Simulation summary

SrCuSb (P-6m2)
functional: r2SCAN
remark: doubtful
phonon-limited basal-plane resistivity at 300 K: 56.24 μΩ cm
c-axis electron-phonon resistivity at 300 K: 97.38 μΩ cm
electron-phonon coupling constant λ: 0.155
mean free path le of conduction electrons at 300 K: 11.42 nm

scandium monosulfide (P6̄m2, no. 187), lattice parameters set to ScSe values
functional: PBEsol
remark: doubtful
phonon-limited basal-plane resistivity at 300 K: 75.21 μΩ cm
c-axis electron-phonon resistivity at 300 K: 115.1 μΩ cm
electron-phonon coupling constant λ: 0.845
mean free path le of conduction electrons at 300 K: 1.395 nm
measured: unstrained ScS (Fm-3m): resistivity 20 μΩ cm (300 K); unstrained ScS (rocksalt, Fm-3m): electron–phonon coupling constant 0.61 (ceramic, by McMillan's formula, specific heat with McMillan formula)